DFT results

BaCdHN in P6_3mc, #186 by r²SCAN+D3(BJ) => calculated minimum vertical band gap 1.557 eV
BiIn in P-6m2, #187, +1% uniaxial strain along [0001] by rev-vdW-DF2 (remark: doubtful: the k-mesh, or the interpolation on it, may be too coarse) => average DOS within approximately ±0.2 eV of the Fermi level 0.540 states/eV per atom
Cd3Pb2Se3TeS in Cm by DFT-PBEsol => calculated minimum vertical band gap 1.262 eV
CrPt6W in P-6m2, #187 by HISS (remark: doubtful: the cells may be in different spin or electronic states, so their differences needn't come from the stated change) => average DOS within approximately ±0.2 eV of the Fermi level 0.466 states/eV per atom
Mo2N4VZr in P2/m, #10, P2/m order with 44% unlike pairs by N12 => average DOS within approximately ±0.4 eV of the Fermi level 0.490 states/eV per atom
AsBa4S3 in Pm-3m, #221 by PET-MAD-S 1.6 (machine-learned potential) => mean atomic volume 34.1 Å^3/atom
KMnAs in P4/nmm, at 4.5 GPa by PBEsol+SOC => total magnetic moment per atom 0.47 μB per atom
Fe2Mg4Rh8ScZr in I4/mmm, #139 by DFT-PBEsol => mass per unit volume 8.264 g cm⁻³, average distance from each atom to its closest neighbor 2.649 angstrom, cell parameter a 6.160 angstrom, c-axis lattice parameter 12.37 angstrom, mean bond length between the Sc site and its 8 nearest neighbours 2.717 angstrom
SrLa2ZrO6 in R-3 by HSE12 => calculated band gap 5.90 eV
scheelite-type LuO4V, +1% uniaxial strain along [110] by PET-MAD-S 1.6 (machine-learned potential) => mean atomic volume 11.3 Å^3/atom [experiment: unstrained LuO4V (I41/amd): volume = 12.80 Å³/atom (298 K, diffraction)]
CoIr2Ta in Ama2, #40 by SevenNet-0 (machine-learned potential) => bulk elastic modulus 289 GPa
Ag2Zn2AlGaTe6 in P1 by PET-OMAD-S+D3(BJ) (machine-learned potential) (remark: without LO-TO splitting) => top zone-centre optical mode 338 cm⁻¹